Simulation summary

- ZnS (space group P3m1, #156), (0001) plane strained biaxially by +0.8%: DFT (r2SCAN) volume per atom 19.8 Å³/atom [experiment: unstrained ZnS (8-layer polytype, P63mc): volume = 19.71 Å³/atom (diffraction)]
- LaZn2Ga3 (space group P6/mmm, #191): hybrid DFT (HSE06) volume per atom 19.4 Å³/atom
- Ta2NbRu (space group Fm-3m, #225): DFT (r2SCAN) volume per atom 16.6 Å³/atom
- lonsdaleite Ge, (0001) plane strained biaxially by +0.8%: PET-OMat-S (machine-learned potential) volume per atom 24.3 Å³/atom [experiment: unstrained Ge (Fd-3m): volume = 22.64 Å³/atom (298 K, diffraction)]
- KTl2NbSe4 (space group I-42m, #121): PET-MAD-S 1.6 (machine-learned potential) volume per atom 31.8 Å³/atom
- Fr6O2IBr (space group P-6m2): PET-MAD-S 1.6+D3(BJ) (machine-learned potential) volume per atom 41.4 Å³/atom
- perovskite Sc3AlN: DFT (PBEsol) volume per atom 16.8 Å³/atom
- Pb5SnS4Se2 (space group P-3m1, #164), (11-20) plane strained biaxially by -1.2%: DFT (PBEsol) volume per atom 25.8 Å³/atom
- YScIn2N4 (space group I-4m2, #119), (001) plane strained biaxially by +1.5%: DFT (r2SCAN) volume per atom 13.2 Å³/atom
- Si2MoWO10 (space group P-1): B1WC volume per atom 12.7 Å³/atom
- Si5C (space group P3m1): GFN1-xTB (tight binding) volume per atom 18.3 Å³/atom
- In3GaAlN5 (space group R3m, #160): DFT (r2SCAN) volume per atom 13.7 Å³/atom
- BaPdO3 (space group Pm-3m): vdW-DF-C09 volume per atom 13.3 Å³/atom
- Mg3Y2Sc (space group P4/mmm): PET-OMAD-S (machine-learned potential) volume per atom 25.2 Å³/atom
- NaLa2TaO6 (space group P21/c), -1.6% biaxial strain in the (010) plane: DFT (r2SCAN) volume per atom 13.6 Å³/atom
- B2NP (space group P-4m2, #115): DFT (PBEsol) volume per atom 8.6 Å³/atom
- SrSiN2 (space group I-42d, #122): DFT (r2SCAN) volume per atom 13.2 Å³/atom [experiment: SrSiN2 (P21/c): volume = 13.81 Å³/atom (diffraction)]
- MnAu5 (space group Cmmm, #65): DFT (r2SCAN) volume per atom 17.2 Å³/atom
- MgY2SnN4 (space group I-42m, #121): DFT (LDA) volume per atom 15.8 Å³/atom
- MoZn2Al (space group P4/mmm, #123): PET-OMAD-S (machine-learned potential) volume per atom 14.0 Å³/atom
- ZnMoN2 (space group P6_3/mmc, #194): DFT (PBEsol) volume per atom 9.6 Å³/atom
- LuAu4Sn (space group P6/mmm, #191): HSEsol volume per atom 19.6 Å³/atom
- Ca2IrInN (space group P4/mmm): hybrid DFT (HSE06) volume per atom 20.0 Å³/atom
- Pt2Cu5Ni (space group I4/mmm): EAM (force field) volume per atom 11.7 Å³/atom